Simulation summary

## RbGeH3 (R3m)
HSE06 results
computed energy gap: 2.61 eV

## Be2MgO3 (Imm2, orthorhombic)
HSE06 results
computed energy gap: 6.88 eV

## Cs2NaP7 (Cm)
HSEsol results
computed energy gap: 2.34 eV

## KNi2TeS (I4mm)
r²SCAN results
computed energy gap: 0.00 eV

## LaMnSi (P4/nmm)
r²SCAN results
computed energy gap: 0.00 eV

## TlLiCl2 (P63mc, hexagonal)
r2SCAN+rVV10 results
computed energy gap: 3.33 eV

## RhCoFeSi (F-43m, cubic)
r²SCAN results
computed energy gap: 0.00 eV

## CrSr2GeO6 (P4/mmm, tetragonal)
r2SCAN+U results
computed energy gap: 0.54 eV

## MgSO4 (Pnma, orthorhombic)
GW (G0W0@r2SCAN) results
computed energy gap: 9.73 eV

## ZrHfO4 (P21, monoclinic)
r²SCAN results
computed energy gap: 4.59 eV

## K2CuAuCl6 (C2/m)
r2SCAN+rVV10 results
computed energy gap: 0.16 eV

## LiCl (Pa-3, cubic)
r2SCAN0 results
computed energy gap: 8.02 eV
lab value: LiCl (phase not stated): band gap 9.4 eV (minimum gap)

## LiF·H2O (P2, monoclinic)
HSE06 results
computed energy gap: 8.41 eV

## ZnHgSiS4 (I-4, tetragonal)
HSE06 results
computed energy gap: 2.96 eV

## GdCr2B6 (Immm)
PBE results
computed energy gap: 0.00 eV

## Al4BaTe7 (Pmn21, orthorhombic)
r2SCAN+rVV10 results
computed energy gap: 1.85 eV

## Si3O6N2 (Fmm2, orthorhombic)
GW (G0W0@r2SCAN) results
computed energy gap: 10.23 eV

## CuZn2Al (R-3m)
r²SCAN results
computed energy gap: 0.00 eV

## BN (P63/mmc, hexagonal)
an optimally tuned hybrid results
computed energy gap: 5.86 eV
lab value: band gap 6.4 eV (hexagonal, approximate)

## Zn2Mn2LiP3 (Imm2, orthorhombic)
HSE06 results
computed energy gap: 1.17 eV

## TiOF2 (P3121, trigonal)
HSE06 results
computed energy gap: 4.69 eV
lab value: TiOF2 (cubic, Pm-3m): band gap 2.97 eV (powder, UV-Vis diffuse reflectance)

## LuTbCl6 (P-6, hexagonal)
HSE06 results
remark: 4f levels left out
computed energy gap: 5.26 eV

## pyrargyrite (Ag3SbS3) (R3c)
HSE06 results
computed energy gap: 1.65 eV
lab value: optical gap 1.93 eV (pyrargite, single crystal, 300 K, absorption edge)

## HoLiSe2 (R-3m, rhombohedral)
r²SCAN results
remark: 4f levels left out
computed energy gap: 2.02 eV